We ran rev-vdW-DF2 on a freestanding sheet of Ge₂SeTe (under an in-plane biaxial strain of +1.5%) and found that its calculated energy gap is 0.8 eV.
When scandium gallium oxide (ScGaO₃) in R3c, rhombohedral (at 10 GPa) is calculated with revPBE, the calculated energy gap is 4.2 eV.
When MoS₂Se₂W in P6̄m2, hexagonal is calculated with PBE, the calculated energy gap is 0.8 eV. Experiment gives MoS2Se2W (alloy, P63/mmc) an optical gap of 1.74 eV (nanostructure, UV-Vis absorbance).
When In3Al in P-6m2 is calculated with LDA (VWN), the calculated energy gap is 0.0 eV.